DFT results

compound & symmetry & method & mean atomic volume [Å^3/atom] & experiment \\
\hline
hexagonal NaBeAs & No. 187 & HSE06 hybrid DFT & 19 & NaBeAs (P63/mmc): volume 18.85 Å³/atom (diffraction) \\